Calculated properties

KSnAs (#186) (+1% biaxial strain parallel to (101̄0)) was studied in HSE06@PBE, where its computed direct band gap equals 0.665 eV.
ordered Mg₀.₂₅Cd₀.₅Hg₀.₂₅S (#121) (+1.6% uniaxial strain parallel to [100]) was studied in revTPSS, where its computed direct band gap equals 1.300 eV.
C₁₃H₆F₃I₂N (#19) (at p = 6 GPa) was studied in HSE06+D3, where its computed direct band gap equals 2.504 eV and its orientationally averaged effective hole mass (harmonic average) equals 1.138 m_0.
SrAuO₂ (#12) was studied in LC-ωPBE, where its computed direct band gap equals 8.085 eV.
Within r2SCAN meta-GGA, cadmium zirconate (CdZrO₃) (#62) (at p = 10 GPa) is found to have a computed direct band gap of 3.486 eV.
Within HSE06@PBE, ordered Na₀.₅Li₀.₅Sn₂Cl₅ (#97) (at p = 6 GPa) is found to have a computed direct band gap of 3.479 eV.
Within rev-vdW-DF2, silver tetrachloroaurate (AgAuCl₄) (#12) (ε = +4.5% along [001], all other strain components zero) is found to have a computed direct band gap of 0.846 eV.
boron subphosphide (B₆P) (#166) was studied in PBEsol+D3(BJ), where its computed direct band gap equals 2.420 eV.
Within r2SCANh, ordered ScAgTe₁.₇₅Se₀.₂₅ (#160) is found to have a computed direct band gap of 1.243 eV.
Mg₂GaBiO₆ (#146) was studied in TPSSh, where its computed direct band gap equals 2.319 eV.
CuNCO (#8) (+2.4% uniaxial strain parallel to [010]) was studied in r2SCAN+rVV10, where its computed direct band gap equals 2.820 eV.
Within WC, PdGeS (#29) (+0.75% biaxial strain parallel to (010)) (remark: doubtful: the gap is so narrow that the bands may be crossed or inverted) is found to have a computed direct band gap of 0.548 eV.
Within HSE06 hybrid DFT, MgHg₅Te₆ (#156) (+1% uniaxial strain parallel to [112̄0]) is found to have a computed direct band gap of 0.218 eV.
Within HSE06 hybrid DFT, SrAl₂PtO₆ (#148) is found to have a computed direct band gap of 4.671 eV and a median photon energy hν for optical transitions of 10.41 eV.
Within DFT (PBEsol), Rb₂PdF₃Cl (#38) (constrained to the K₂PdF₃Cl lattice) is found to have a computed direct band gap of 1.415 eV.
BeGa₂Te₄ (#82) (+2% biaxial strain parallel to (001)) was studied in DFT (PBEsol), where its computed direct band gap equals 0.991 eV.
ordered K₀.₅Na₀.₅Sr₀.₅Ca₀.₅Br₃ (#146) was studied in HSE06 hybrid DFT, where its computed direct band gap equals 5.703 eV.
C₈H₂₆Al₂N₄ (#2) (at p = 1.5 GPa) was studied in GW (G₀W₀@r2SCAN), where its computed direct band gap equals 6.410 eV.
Experiment gives unstrained CrSi2 (P6222) a smallest direct gap of 0.67 eV (optical absorption). C40 CrSi2 (P6222) (+1% uniaxial strain along [0001], other dimensions held) was studied in DFT-LDA, where its computed direct band gap equals 0.511 eV.
SrMg2Te3 (P-3m1) was studied in HSE06 hybrid DFT, where its computed direct band gap equals 2.377 eV and its median photon energy hν for optical transitions equals 5.200 eV.
Within HSE06 hybrid DFT, PbHgSe₂ (#166) (remark: doubtful) is found to have a computed direct band gap of 1.053 eV.
Within r2SCAN meta-GGA, Hf2GeSiO8 (P2/m) is found to have a computed direct band gap of 2.398 eV.
In experiments on unstrained YVO4 (I41/amd), the band gap is 3.5 eV. scheelite-type YVO4 (I41/a) (-2.4% biaxial strain in the (100) plane) was studied in RS-DDH, where its computed direct band gap equals 4.708 eV.
RbIF (#139) was studied in TM, where its computed direct band gap equals 1.763 eV.
AgLi₂IrH₆ (#164) was studied in SG4, where its computed direct band gap equals 2.418 eV.
Sn₂GeSSe₅ (#156) was studied in HSE06 hybrid DFT, where its computed direct band gap equals 1.070 eV.
Within HLE16, LuBiH₂O₂S₂ (#6) is found to have a computed direct band gap of 3.169 eV.
ordered Sn₀.₅Ge₀.₅S₂ (#112) was studied in r2SCAN0, where its computed direct band gap equals 3.227 eV.
Experimentally, BiTaO4 (P-1) has a band gap of 3.06 eV (powder, UV-vis diffuse reflectance). bismuth tantalate (BiTaO₄) (#36) was studied in HSE06 hybrid DFT, where its computed direct band gap equals 4.288 eV.
In₂Ga₄SeS₅ (#8) (under +5.4% shear between [010] and [100]) was studied in GW (G₀W₀@r2SCAN), where its computed direct band gap equals 2.247 eV.
ordered Ta₁.₅Nb₀.₅O₅ (#1) (-1.5% uniaxial strain parallel to [100]) was studied in GW (G₀W₀@PBEsol), where its computed direct band gap equals 4.574 eV.
Within HSE06+D3, C7H4BrNO (P21) (at 1 GPa) is found to have a computed direct band gap of 3.605 eV.